tetragonal BeCdGe2As4 (space group No. 82) by r²SCAN+rVV10 → volume 22.2 Å³ per atom
orthorhombic Sr3Au8 (space group No. 71) by MS2 → volume 23.7 Å³ per atom
rhombohedral bismuth arsenide (space group No. 160) by r²SCAN+rVV10 → volume 27.9 Å³ per atom
hexagonal Zr2NiP2 (space group No. 194) by r²SCAN → volume 16.1 Å³ per atom
rhombohedral lithium metaarsenate (space group No. 161) by r²SCAN → volume 8.5 Å³ per atom; vs measured: LiAsO3 (R-3): volume = 9.48 Å³/atom (diffraction)
AlS (space group R3m) by r²SCAN+rVV10 → volume 21.8 Å³ per atom
monoclinic Li5Fe5Cr2O12 (space group No. 5) by r²SCAN → volume 8.9 Å³ per atom
ilmenite-type CuVO3 (space group R-3) by r²SCAN+U → volume 10.1 Å³ per atom
BaZnOSe (space group P63mc) by r²SCAN+rVV10 → volume 22.6 Å³ per atom
A-site-ordered perovskite YCu3Fe4O12 by r²SCAN → volume 9.7 Å³ per atom; vs measured: volume = 9.76 Å³/atom (300 K, diffraction)
triclinic NiV2Te2O10 (space group No. 2) by r²SCAN+U → volume 11.9 Å³ per atom; vs measured: volume = 11.92 Å³/atom (293 K, diffraction)
orthorhombic Rh2AgZn3 (space group No. 65) by r²SCAN → volume 13.9 Å³ per atom
Ni3Si (space group Pm-3m) by r²SCAN → volume 10.4 Å³ per atom
tetragonal tungsten hemiboride (space group No. 140) by r²SCAN → volume 12.2 Å³ per atom; vs measured: volume = 12.26 Å³/atom (diffraction)
cubic Dy3S4 (space group No. 220) by r²SCAN → volume 20.3 Å³ per atom
orthorhombic MgGaF5 (space group No. 20) by r²SCAN → volume 11.0 Å³ per atom